Simulation summary

compound & space group & system & theory & result & expt. \\
\hline
wurtzite ZnTe & P63mc & +3% biaxial strain in the (11-20) plane, other dimensions held & AM05 & conduction-band effective mass 0.07 m_0 & unstrained ZnTe (F-43m): electron mass 0.13 m_e \\
cubic Ru6Zr2C & Fm-3m & - & LAK & electronic DOS in a window of about ±0.2 eV centered on the Fermi energy 0.689 states/eV per atom & - \\
rhombohedral PbPd2Lu2Li2Si & R3m & - & HSE & theoretical band-gap energy 0.45 eV & - \\
triclinic CH2P4 & P1 & - & HSE12s & theoretical minimum direct band gap 2.110 eV & - \\